DFT results

Crystal; Symmetry; System; experimental value; Theory; Remark; Calculated bandgap energy [eV]
CuGeSbTe; R3m; +1.2% [0001]/[11-20] shear strain; -; TASK; -; 0.0
Mo4Se5Te3; P3m1; -; -; BEEF-vdW; -; 0.3
Mo2ZrTaP4; Pmm2; -; -; hybrid DFT (HSE06); -; 0.0
Sc2TeSe; P-6m2; -; -; PBEsol+SOC; -; 0.0
TeO3; R-3c; -1.6% [0001] uniaxial strain; unstrained TeO3 (VF3-type rhombohedral (phase I, beta-TeO3), R-3c): band gap = 3.25 eV (powder); DFT (PBEsol); doubtful: two programs disagree under PBEsol; 1.3
AlGaAs2; Pmm2; keeping the GaAlP2 lattice; -; hybrid DFT (HSE06); -; 1.8
V3Zn6Al2Ga; C2/m; -; -; SOGGA11; -; 0.0
HfCu2MgTe4; I-42m; -; -; hybrid DFT (HSE06); -; 1.9
Ti4RuCu; P4/mmm; on the lattice of Ti4RuAg; -; r2SCAN+SOC; -; 0.0
AlGa3P2Bi2; C2; -; -; mBEEF; -; 0.3
MoHf3N4; Pmm2; -; -; OFR2; -; 0.0
TiNa2TeO6; R3; -; -; MGGAC; -; 3.6
LuYPSbO8; I-4m2; -; -; HISS; -; 5.8
SiSn; Pmma; 2 GPa; -; DFT-LDA; -; 0.0
Mo4Ta; I4/m; +1.2% (001) biaxial strain; -; DFT (r2SCAN); -; 0.0
W6Nb4MoTa; I4/mmm; -; -; HISS+SOC; -; 0.0